Formula, Space group, System, Method, Remark, Result, lab value
Pb3Hg2Se5, "R3m, #160", -, GW (G0W0@r2SCAN), -, calculated direct band gap 1.089 eV, -
Mo4GeC2Sb, "P-6m2, #187", -, DFT-PBEsol, doubtful: the cell is unstable against strain in DFT, elastic constant C11 300.2 GPa; elastic constant C12 161.2 GPa; elastic constant C13 180.3 GPa; elastic constant C33 320.3 GPa; elastic constant C44 -33.52 GPa, -
A15 V3Sn, "Pm-3n, #223", -, MS1, -, calculated E_gap 0.0 eV, "band gap 0 eV (a metal, no gap)"
Al6N2P2SbAs, P1, -, DFT (r2SCAN), -, D(E) averaged from about 0.4 eV below to about 0.4 eV above E_F 0.048 states/eV per atom, -
AlLaZnIn2, "I-4m2, #119", -, DFT-PBEsol, -, D(E) averaged from about 0.2 eV below to about 0.2 eV above E_F 0.363 states/eV per atom; unscreened plasma energy averaged over polarisation directions 3.509 eV; ω_p (basal plane) 3.707 eV; intraband plasma frequency ω_p (E ∥ c) 3.075 eV; direction-averaged resistivity scaling figure of merit (ρ_0λ) 23.98 10⁻¹⁶ Ω m²; in-plane ρλ product 22.52 10⁻¹⁶ Ω m², -
Sc4RuAg3, "P4/mmm, #123", -, hybrid DFT (HSE06), -, D(E) averaged from about 0.2 eV below to about 0.2 eV above E_F 0.585 states/eV per atom, -
GaAlNSb, "P-4m2, #115", -, DFT (r2SCAN), -, D(E) averaged from about 0.2 eV below to about 0.2 eV above E_F 0.298 states/eV per atom, -
MgHg2ZnTe4, "Pmm2, #25", -, DFT-PBEsol, -, shear sound speed (polycrystalline) 1.529 km/s; Debye temperature derived from elastic moduli 160.3 K, -
Mg5Se3Te2, "R3m, #160", -, Hartree-Fock+SOC, -, calculated direct band gap 7.752 eV, -
ScSeF, C2/m, -, GW (G0W0@r2SCAN), -, calculated E_gap 3.3 eV, -
Mo2TiSi3, "Amm2, #38", under uniaxial strain of +1.5% in the [010] direction, hybrid DFT (HSE06), -, volume 14 Å^3/atom, -
Al8PAs5Sb2, "R3m, #160", -, PET-OMAD-S+D3(BJ) (machine-learned potential), -, softest optical mode frequency at q = 0 (negative if unstable) 31.31 1/cm; directionally averaged lattice thermal conductivity κ_L at room temperature 18.74 W m-1 K-1; lattice thermal conductivity perpendicular to the c axis at room temperature 22.48 W m-1 K-1; lattice thermal conductivity κ_L along c at room temperature 11.26 W m-1 K-1; lattice thermal conductivity (κ_xx + κ_yy + κ_zz)/3 at room temperature with one isotope per element 18.85 W m-1 K-1, -
Al3NP2, "P63mc, #186", -, r2SCANh, -, calculated E_gap 1.1 eV, -
FeNi2ZnN, P4/mmm, -, SevenNet-l3i5 (machine-learned potential), -, softest optical mode frequency at q = 0 (negative if unstable) 68.75 1/cm, -
Cs2ZnF5, "P4/mmm, #123", under biaxial strain of +1% in the (001) plane, DFT (r2SCAN), -, ε_⊥ (normal to the (001) plane) -0.692 %, -
Cs2TeBr4I2, "C2/m, #12", -, hybrid DFT (HSE06), -, calculated direct band gap 2.551 eV, -
MgScIrPb, "F-43m, #216", -, DFT (LDA), -, calculated direct band gap 0.451 eV, -
BAl4As5, "I-4, #82", -, DFT-PBEsol, without LO-TO splitting, highest Γ-point phonon frequency 565 1/cm, -
FrYSe2, R-3m, -, PET-MAD-S 1.6+D3(BJ) (machine-learned potential), -, softest optical mode frequency at q = 0 (negative if unstable) 39.34 1/cm, -
MoPt, "Pmma, #51", under biaxial strain of -1.6% in the (010) plane, r2SCAN+SOC, -, D(E) averaged from about 0.2 eV below to about 0.2 eV above E_F 0.696 states/eV per atom; mean magnitude of the group velocity on the Fermi surface 3.616 10⁵ m/s; E(ε) − E(0) 15.46 meV atom⁻¹; average in-plane stress (tensile positive) -10.14 GPa, -
BaAgSnSb, "Cmcm, #63", -, hybrid DFT (HSE06), -, D(E) averaged from about 0.2 eV below to about 0.2 eV above E_F 0.281 states/eV per atom, -
V3Mo3Ni2, "R32, #155", -, DFT-PBEsol, -, compression modulus 242 GPa, -
CaMgIn, "P4/nmm, #129", -, hybrid DFT (HSE06), -, volume 28 Å^3/atom, -
MgCd3B8, "P6/mmm, #191", -, r2SCAN+D4, doubtful: it includes the strain energy of another functional's geometry, mixing enthalpy with respect to P6/mmm MgB2 and P6/mmm CdB2 14.79 meV atom⁻¹, -
SrPtGe3, "I4mm, #107", -, WC, -, D(E) averaged from about 0.2 eV below to about 0.2 eV above E_F 0.328 states/eV per atom, -
LaAu5Zn, I-4m2, -, DFT (r2SCAN), -, formation energy from the elements -0.5 eV/atom, -
Ir2RhCu, "P4mm, #99", -, hybrid DFT (HSE06), -, D(E) averaged from about 0.2 eV below to about 0.2 eV above E_F 0.526 states/eV per atom; mean magnitude of the group velocity on the Fermi surface 6.003 10⁵ m/s, -
InSb, Cmc21, -, DFT-PBEsol, -, volume 35 Å^3/atom, InSb (F-43m): volume 34.12 Å³/atom (diffraction)
Ba3CaAu, "Pm-3m, #221", -, MACE-MPA-0 (machine-learned potential), -, softest optical mode frequency at q = 0 (negative if unstable) 39.49 1/cm, -
Ga5SbAs4, "I-4m2, #119", -, r2SCAN+D4+SOC, -, volume 24 Å^3/atom, -
SrMg5As4, "P-3m1, #164", lattice parameters set to SrMg5P4 values, r2SCAN0, -, calculated E_gap 2.5 eV, -
MgZn5O6, "P-3m1, #164", under uniaxial strain of -0.5% in the [0001] direction, DFT-PBEsol, -, softest optical mode frequency at q = 0 (negative if unstable) 66.73 1/cm, -